Calculated properties

crystal; space group; functional; result; observed
In4Ge4O13F; F-43m; r²SCAN+rVV10; "polarization-dependent reflectance difference (633 nm) 0 points; imaginary part of the interband dielectric function averaged over 800–2500 nm 0.7; volume-normalized absorption cross-section of a small spherical particle in water, averaged over λ = 700–1350 nm 11.9 μm² per μm³; volume-normalized absorption cross-section of a small spherical particle in water, averaged over λ = 400–700 nm 1.9 μm² per μm³"; -
MoP; P6̄m2, #187; DFT (r2SCAN); bulk modulus B 230 GPa; bulk modulus = 213 GPa (WC-type hexagonal, powder, 300 K, high-pressure synchrotron XRD)